Simulation summary

At the r²SCAN+rVV10 level, Ca<sub>2</sub>Ni<sub>2</sub>Ge(100) (C2/c, monoclinic) (film thickness 8.9 Å) shows a theoretical band gap E<sub>g</sub> of 0.00 eV.

According to PET-OMat-S (machine-learned potential), ScMnRuSi<sub>2</sub>(100) (I-4m2, tetragonal) (film thickness 3.9 Å) has an E<sub>surf</sub> of 1.97 J m⁻².

At the GGA-PBEsol level, a neutral Rh antisite on the Co site (next to 8 Co and 4 Pt) in RhCo<sub>5</sub>Pt<sub>2</sub> (I4/mmm, tetragonal) (32-site supercell, all Δμ = 0 relative to the elemental phases) shows an energy of formation of 0.13 eV.

At the PET-MAD-S 1.6 (machine-learned potential) level, substitutional vanadium on the Nb site in L12 NbRu<sub>3</sub> (1 out of 8) shows a substitutional energy of 0.43 eV.

At the PET-OMat-S (machine-learned potential) level, Sc<sub>3</sub>Rh (Pnma, orthorhombic) (remark: without LO-TO splitting) shows a top zone-centre optical mode of 253 cm⁻¹.

According to HSE, a neutral Al monovacancy (12-fold site) in MgPtAl<sub>5</sub> (P4/mmm, tetragonal) (28-site supercell, all Δμ = 0 relative to the elemental phases) (remark: doubtful: it includes the strain energy of another functional's geometry) has an energy of formation of 1.56 eV.

According to PBEsol+D3(BJ), Ga3AlP2SbAs (P1) (remark: doubtful: it includes the strain energy of another functional's geometry) has a ΔH<sub>mix</sub> relative to Ga<sub>3</sub>AlP<sub>2</sub>Sb<sub>2</sub> (Pm) and Ga<sub>3</sub>AlP<sub>2</sub>As<sub>2</sub> (Pm) of 9.847 meV atom⁻¹.

At the HSE level, W2Se3Te (Pmm2) shows a theoretical maximum bandgap in the neighbourhood of the Fermi energy of 1.295 eV and a theoretical ε(lowest unoccupied) − ε(highest occupied) of 1.295 eV.

At the HSE level, Y<sub>5</sub>Pd<sub>4</sub>In (P4/mmm, tetragonal) shows an electronic density of states near the Fermi level (within about 0.2 eV) of 0.472 states/eV per atom.

At the GGA-PBEsol level, the (11-20) surface of IrCsS2 (P6_3/mmc) (5.6 Å film) shows a theoretical band gap E<sub>g</sub> of 0.00 eV.

At the HSEsol level, Ga<sub>3</sub>Al<sub>5</sub>As<sub>8</sub> (Cm, monoclinic) shows a theoretical maximum bandgap in the neighbourhood of the Fermi energy of 1.810 eV and a theoretical ε(lowest unoccupied) − ε(highest occupied) of 1.810 eV.

At the PBE0-1/3 level, substitutional C on the N site (next to 3 Al and 1 In) in InAl<sub>4</sub>N<sub>5</sub> (I-4, tetragonal) (1 out of 20) (remark: doubtful: the cell isn't fully relaxed) shows a theoretical maximum bandgap in the neighbourhood of the Fermi energy of 2.931 eV, a theoretical ε(lowest unoccupied) − ε(highest occupied) of 2.931 eV, a net magnetic moment of the simulation cell (spin only) of 1 Bohr magnetons and a highest spin moment of any atom of 0.431 Bohr magnetons. When Al0.8In0.2N (alloy, P63mc) is measured, the band gap is 4.24 eV (film, along c, 300 K, spectroscopic ellipsometry).